Within r²SCAN, Ca2 Ir1 O6 Zn1 (C2/m) is found to have a volume of 11.8 Å3/atom. Within PBEsol, Cr1 Nb5 W4 (P4/mmm) is found to have a formation energy per atom of -0.01 eV per atom. Se (C2/c) was studied in r2SCAN+rVV10, where its calculated lowest direct band-gap energy E_dir equals 1.154 eV. When Se (P3221) is measured, the smallest direct gap is 1.95 eV (at an unstated temperature). Hf2 Ir4 Mg1 Zn1 (I4/mmm) (constrained to the Ir₄MgZnAl₂ lattice) was studied in MS1, where its N(E) within ~0.2 eV of E_F equals 0.163 states/eV per atom. Al1 Ga1 In2 Se6 (P1) was studied in PBEsol0, where its calculated energy band gap equals 2.55 eV. Cr3 Ge1 (Fm-3m) (-1% isotropic strain within the (111) plane) was studied in LDA, where its magnetic moment per atom equals 0.00 μB per atom. Within LDA, CuSnZn2O4 (Imm2) (at 2 GPa) is found to have a N(E) within ~0.2 eV of E_F of 0.311 states/eV per atom. Within r²SCAN, Mg1 Pb1 S1 Se1 (R3m) is found to have an a-axis length of 4.005 Å, a c lattice constant of 80.85 Å, a density of 6.077 g/cc, an average distance from each atom to its closest neighbor of 2.808 Å, a smallest first-neighbour distance of lead of 2.922 Å and a longest Pb bond length in the first coordination shell of 3.038 Å. Within evGW@r2SCAN, Cu3ClI2 (Imm2) is found to have a calculated lowest direct band-gap energy E_dir of 2.568 eV. Within HSE06@PBE, PbSnO3 (P4mm) is found to have a calculated energy band gap of 2.60 eV. Experiment gives PbSnO3 (Fd-3m) a band gap of 2.8 eV (powder, UV-vis diffuse reflectance). antiperovskite Ba3SnO (Pm-3m) (+3.6% biaxial strain in the (110) plane) was studied in rSCAN, where its strain-induced change in total energy equals 20.30 meV per atom and its average of the two in-plane principal stresses (tension taken as positive) equals 2.757 GPa. Ag2 Mg1 Se4 Zr1 (I-4) (+3.6% isotropic strain within the (001) plane) was studied in r²SCAN, where its electron effective mass m* equals 0.76 m_0. Within rev-vdW-DF2, AgBi2S3F (P21/m) (remark: doubtful: it includes the strain energy of another functional's geometry) is found to have a formation energy per atom of -0.75 eV per atom. Tl-2212 (Ba₂CaCu₂Tl₂O₈) (under 8 GPa) was studied in PET-MAD-S 1.6 (machine-learned potential), where its volume equals 13.7 Å3/atom. Measurements on Ba2CaCu2Tl2O8 (I4/mmm) at ambient pressure find a volume of 14.52 Å³/atom (diffraction). Within MS2, AgRu (P4/mmm) is found to have a magnetic moment per atom of 0.58 μB per atom. Within HSE06, Co1 Ga2 Mg1 Rh4 (P4/mmm) ([001]–[110] shear strain: +2.4%) is found to have a calculated energy band gap of 0.00 eV. Within r²SCAN, Cu2AuGaSe4 (I-42m) (-1% biaxial strain in the (100) plane) (remark: doubtful: the average over energy may be far from the value at the Fermi level itself, and can even change the other way) is found to have a N(E) within ~0.2 eV of E_F of 0.607 states/eV per atom. Ru1 Se4 (C2/m) (-1.5% isotropic strain within the (001) plane) was studied in r2SCAN+rVV10, where its a-axis length equals 11.59 Å, its unit-cell parameter b equals 3.734 Å, its c lattice constant equals 4.942 Å, its density equals 6.647 g/cc, its average distance from each atom to its closest neighbor equals 2.420 Å and its smallest first-neighbour distance of selenium equals 2.404 Å. NaPbRhH6 (F-43m) was studied in PBEsol, where its electron effective mass m* equals 0.46 m_0. Tl2Ni3Se4 (Fmmm) was studied in HSE06 (remark: doubtful: it includes the strain energy of another functional's geometry), where its formation energy per atom equals -0.48 eV per atom. Within HSE06, La1 S1 Se2 Yb1 (Cmc2₁) is found to have an a-axis length of 3.981 Å, a unit-cell parameter b of 12.89 Å, a c lattice constant of 10.02 Å, a density of 6.487 g/cc, an average distance from each atom to its closest neighbor of 2.781 Å and a smallest first-neighbour distance of selenium of 2.727 Å. Ag1 Cu1 Ti1 (P6/mmm) was studied in EAM (force field), where its single-crystal elastic constant C44 equals 4.76 GPa, its Poisson's ratio (Voigt–Reuss–Hill average) equals 0.416, its longitudinal wave velocity of the polycrystalline aggregate equals 4.310 km s⁻¹, its speed of sound (shear waves, polycrystal) equals 1.630 km s⁻¹ and its Θ_D (elastic) equals 217.8 K. Pb1 Te4 Zn3 (P-43m) was studied in MACE-MPA-0 (machine-learned potential) (remark: without LO-TO splitting), where its highest-frequency Γ mode without LO–TO splitting equals 137 cm⁻¹. C₆H₄F₄Br₂Bi₂ (P-1) was studied in rVV10, where its hole conductivity effective mass (directional harmonic mean) equals 1.411 m_0, its G_H equals 4.14 GPa, its modulus of elasticity (Hill average) equals 11.01 GPa and its Poisson's ratio (Voigt–Reuss–Hill average) equals 0.330.